Calculated properties

Q: What does DFT-r2SCAN give for HfV2N [P4/nmm] (remark: without LO-TO splitting)?
A: The maximum zone-center phonon frequency (no LO-TO splitting) is 524 cm^-1.

Task: estimate the DFT-r2SCAN result for RbTlHfF6 [P312] (on the lattice of CsTlHfF6) (remark: without LO-TO splitting).
Answer: maximum zone-center phonon frequency (no LO-TO splitting) 566 cm^-1

Q: What does DFT-r2SCAN give for BaSrAgBi [F-43m] ((111)-plane biaxial strain: +4.5%, cell clamped out of plane) (remark: without LO-TO splitting)?
A: The maximum zone-center phonon frequency (no LO-TO splitting) is 91 cm^-1.

Q: What does DFT-PBEsol give for Sr<sub>2</sub>K<sub>2</sub>NiO<sub>2</sub>Se<sub>2</sub> [I4/mmm] (remark: without LO-TO splitting)?
A: The maximum zone-center phonon frequency (no LO-TO splitting) is 359 cm^-1.

Task: estimate the DFT-PBEsol result for Cd2MgHg2ZnS6 [Cm] (-2% biaxial strain in the (001) plane) (remark: without LO-TO splitting).
Answer: maximum zone-center phonon frequency (no LO-TO splitting) 367 cm^-1

Q: What does DFT-r2SCAN give for Al<sub>3</sub>PAsSb [C222<sub>1</sub>] (pressurized to 3 GPa) (remark: without LO-TO splitting)?
A: The maximum zone-center phonon frequency (no LO-TO splitting) is 442 cm^-1.

Task: estimate the DFT-HSE06 result for Cs3AuCl2 [I4/mmm] (remark: without LO-TO splitting).
Answer: maximum zone-center phonon frequency (no LO-TO splitting) 109 cm^-1

Q: What does DFT-PBEsol give for LuInV2O8 [I-4m2] (remark: without LO-TO splitting)?
A: The maximum zone-center phonon frequency (no LO-TO splitting) is 917 cm^-1.

Task: estimate the SevenNet-0 (machine-learned potential) result for MgCu4P2 [P42/mnm] (-2.4% biaxial strain in the (001) plane, other dimensions held) (remark: without LO-TO splitting).
Answer: maximum zone-center phonon frequency (no LO-TO splitting) 383 cm^-1

Task: estimate the PET-MAD-S 1.6+D3(BJ) (machine-learned potential) result for Ba<sub>2</sub>HFCl<sub>2</sub> [P-4m2] (remark: without LO-TO splitting).
Answer: maximum zone-center phonon frequency (no LO-TO splitting) 850 cm^-1

Q: What does PET-OMAD-S (machine-learned potential) give for Ag3IrAu2 [P4/mmm] (remark: without LO-TO splitting)?
A: The maximum zone-center phonon frequency (no LO-TO splitting) is 177 cm^-1.

Task: estimate the HISS result for hafnium disulfide [Pnma] (remark: without LO-TO splitting).
Answer: maximum zone-center phonon frequency (no LO-TO splitting) 380 cm^-1
In the lab, HfS2 (P-3m1) shows a highest zone-centre phonon of 338 cm⁻¹ (Raman at room temperature).

Task: estimate the MACE-MPA-0 (machine-learned potential) result for LiBa<sub>4</sub>AgC<sub>2</sub>O<sub>10</sub> [I-42m] (remark: without LO-TO splitting).
Answer: maximum zone-center phonon frequency (no LO-TO splitting) 1372 cm^-1

Task: estimate the r2SCAN+D3(BJ) result for In<sub>2</sub>BiSbS<sub>2</sub> [Cm] (uniaxial [010] strain of -1%) (remark: without LO-TO splitting).
Answer: maximum zone-center phonon frequency (no LO-TO splitting) 277 cm^-1

Task: estimate the DFT-r2SCAN result for red zinc diphosphide (remark: without LO-TO splitting).
Answer: maximum zone-center phonon frequency (no LO-TO splitting) 481 cm^-1

Task: estimate the BEEF-vdW result for SeAt [P-1] (remark: without LO-TO splitting).
Answer: maximum zone-center phonon frequency (no LO-TO splitting) 238 cm^-1

Q: What does DFT-PBEsol give for Cu<sub>6</sub>InSb [P-6m2] (remark: without LO-TO splitting)?
A: The maximum zone-center phonon frequency (no LO-TO splitting) is 224 cm^-1.

Q: What does CHGNet 0.3.0 (machine-learned potential) give for ordered In<sub>0.75</sub>Al<sub>0.25</sub>As<sub>0.75</sub>Sb<sub>0.25</sub> [Pmm2] (pressurized to 1 GPa) (remark: doubtful: it relaxed to a cell whose proportions differ from the given one's by over 8%; without LO-TO splitting)?
A: The maximum zone-center phonon frequency (no LO-TO splitting) is 248 cm^-1.

Task: estimate the PET-OMat-S (machine-learned potential) result for Hf<sub>2</sub>ZrNbN<sub>4</sub> [P4mm] (remark: without LO-TO splitting).
Answer: maximum zone-center phonon frequency (no LO-TO splitting) 566 cm^-1

Q: What does DFT-HSE06 give for Cd2Mg2SSe3 [P3m1] (remark: without LO-TO splitting)?
A: The maximum zone-center phonon frequency (no LO-TO splitting) is 355 cm^-1.

Q: What does rev-vdW-DF2 give for HgPb<sub>2</sub>Cl<sub>4</sub> [C2/m] (remark: without LO-TO splitting)?
A: The maximum zone-center phonon frequency (no LO-TO splitting) is 183 cm^-1.

Task: estimate the DFT-r2SCAN result for Tl<sub>2</sub>PdHgCl<sub>6</sub> [C2/m] (applied [001]–[010] shear of +4.5%) (remark: without LO-TO splitting).
Answer: maximum zone-center phonon frequency (no LO-TO splitting) 353 cm^-1

Q: What does GFN1-xTB (tight binding) give for TiRh7 [Fm-3m] (remark: without LO-TO splitting)?
A: The maximum zone-center phonon frequency (no LO-TO splitting) is 227 cm^-1.

Task: estimate the DFT (LDA) result for ScSnTe [P4/nmm] (pressurized to 1 GPa) (remark: without LO-TO splitting).
Answer: maximum zone-center phonon frequency (no LO-TO splitting) 209 cm^-1